DFT results

In4GaP2Sb3 [R3m] by PET-OMat-S (machine-learned potential) => volume 31.1 Å³/atom
PtAg3 [Pm-3m] by LDA (remark: without LO-TO splitting) => top optical phonon 196 cm-1
Be4CdSSe4 [Imm2] by PBEsol => hole mass (harmonic mean over directions) 0.410 m_e, shear modulus (Hill average) 42.47 GPa, Young's modulus (Hill average) 107.1 GPa, Poisson's ratio (Hill average) 0.261, longitudinal speed of sound in a polycrystal 5.388 km/s
AgInRuH6 [P312] by LDA (remark: doubtful: the gap is so narrow that the bands may be crossed or inverted) => calculated smallest direct gap 1.248 eV
Ca2Mg2SiGe [Pmc2_1] by TASK => mean electron mass 0.53 m_e
Ta3W2Nb [P4/mmm] by r2SCAN => density of states within about 0.2 eV of the Fermi level 0.915 states/eV per atom
K2MnF2Cl4 [I4/mmm] by evGW0@r2SCAN => calculated band gap 4.50 eV
Cu2ZnGeS2Se2 [Fmm2] by HSE06 => calculated smallest direct gap 1.197 eV; vs experiment: Cu2ZnGeS2Se2 (alloy, I-4): band gap 1.69 eV (film, external quantum efficiency edge)
InGa2Al3Sb6 [P3m1], at 3 GPa by MACE-MPA-0 (machine-learned potential) (remark: without LO-TO splitting) => top optical phonon 311 cm-1
Ca3AlN [Pm-3m] by PBEsol => lowest optical phonon at the zone centre (negative if imaginary) 151.0 cm⁻¹, electron-phonon coupling constant λ 0.290, electrons' mean free path at 300 K 5.477 nm
Ta3W6NbCo2 [Immm] by LDA => net moment 0.17 μB/atom
LiAu (lithium auride) [P4/mmm], superlattice with a 3 + 3 repeat by PBEsol => volume 16.3 Å³/atom
Ca2SnO4 [Pbam], +3% biaxial strain in the (001) plane by HSE06 => calculated smallest direct gap 4.431 eV, energy relative to the unstrained cell 18.69 meV/atom, mean in-plane stress, positive in tension 7.328 GPa; vs experiment: unstrained Ca2SnO4 (Pbam): band gap 5.05 eV
K2SrMg2S4 [C2/m] by MACE-MPA-0 (machine-learned potential) => shear modulus (Hill average) 11.75 GPa, Young's modulus (Hill average) 29.87 GPa, Poisson's ratio (Hill average) 0.272, longitudinal speed of sound in a polycrystal 4.074 km/s, transverse speed of sound in a polycrystal 2.281 km/s, elastic Debye temperature 248.9 K
Hf2ZrIn3 [Cmmm] by HSE06 => density of states within about 0.2 eV of the Fermi level 0.483 states/eV per atom, shear modulus (Hill average) 63.29 GPa, Young's modulus (Hill average) 157.8 GPa, Poisson's ratio (Hill average) 0.247, longitudinal speed of sound in a polycrystal 4.307 km/s, transverse speed of sound in a polycrystal 2.497 km/s
TiTa2W [C2] by SevenNet-l3i5 (machine-learned potential) => highest zone-centre vibration of the computed cell 226.5 cm⁻¹, energy of mixing from TiW3 and TiTa3 in the Immm structure -69.73 meV/atom
BaCdO2 [R-3m] by PBEsol => mean electron mass 0.27 m_e
LaYRhNi [Amm2] by r2SCAN => density of states within about 0.2 eV of the Fermi level 0.606 states/eV per atom, mean Fermi velocity 4.220 10⁵ m/s, Drude plasma energy (mean over directions) 4.018 eV, resistivity times mean free path, ρλ (mean over directions) 15.14 10⁻¹⁶ Ω m²
Ca3AsBrCl2 [P4/mmm] by rVV10 => energy of formation -2.11 eV/atom
LaPt2Al [R-3m] by PBEsol => density of states within about 0.2 eV of the Fermi level 0.499 states/eV per atom, mean Fermi velocity 5.544 10⁵ m/s, shear modulus (Hill average) 37.91 GPa, Young's modulus (Hill average) 102.2 GPa, elastic constant C11 186.8 GPa, elastic constant C12 86.72 GPa
MgCu2SiS4 [I-42m], +0.75% (001) biaxial strain by r2SCAN+D3(BJ) (remark: without LO-TO splitting) => top optical phonon 508 cm-1
MgAg2Sn [P4/mmm] by r2SCAN => resistivity times mean free path, ρλ (along c) 9.992 10⁻¹⁶ Ω m²
SrCa2P2 [P-3m1] by r2SCAN => highest zone-centre vibration of the computed cell 273.1 cm⁻¹
Ag2Pd2Al3 [Imm2] by AM05 => density of states within about 0.4 eV of the Fermi level 0.317 states/eV per atom
D022 niobium trialuminide by PBEsol => density of states within about 0.4 eV of the Fermi level 0.175 states/eV per atom, highest zone-centre vibration of the computed cell 361.5 cm⁻¹
Sr3La3P3TeSe2 [Cm] by LDA (remark: doubtful: it includes the strain energy of another functional's geometry) => energy of mixing from SrLaPSe and SrLaPTe in the R3m structure 8.588 meV/atom
YMoO3 [Pnma], +2.4% uniaxial deformation along [001] by r2SCAN+D3(BJ)-ATM (remark: not the ground state) => largest spin moment on one atom 1.912 μB
MgTlO6I [P312], at 8 GPa by HSE06 => lattice constant a 5.096 Å, lattice constant c 4.567 Å, density 7.300 g/cm³, mean distance to the nearest neighbour 1.915 Å, shortest distance from O to its first shell of neighbours 1.857 Å, longest distance from O to its first shell of neighbours 2.009 Å
W4RhAl5 [P4/m], with the lattice vectors of Ru4RhAl5 by r2SCAN => density of states within about 0.2 eV of the Fermi level 0.539 states/eV per atom
RbKAg2Se2 [P-3m1] by revM11 => calculated smallest direct gap 5.572 eV
Mg2Sc6CO [Fm-3m] by SevenNet-0 (machine-learned potential) => volume 18.4 Å³/atom
In2Al5As6Sb [R3m] by PBEsol => volume 25.1 Å³/atom